First-principles data

PBE+U gives Na₂Ti₄Cr₂O₁₃ in C2/m a total magnetic moment per atom of 0.2 μB per atom. PBE+U predicts that KFeV₂O₆ in P4mm has a total magnetic moment per atom of 0.0 μB per atom. In the lab, GdRh3B (Pm-3m) shows a saturation moment per atom of 1.384 μB (cubic perovskite, powder, in a saturating field, SQUID magnetometry). DFT-r2SCAN predicts that perovskite-type GdRh₃B has a total magnetic moment per atom of 1.3 μB per atom. DFT-HSE06 predicts that CdMnTe₂ in Cmmm (biaxially strained by -1% in the (100) plane) has a total magnetic moment per atom of 0.0 μB per atom.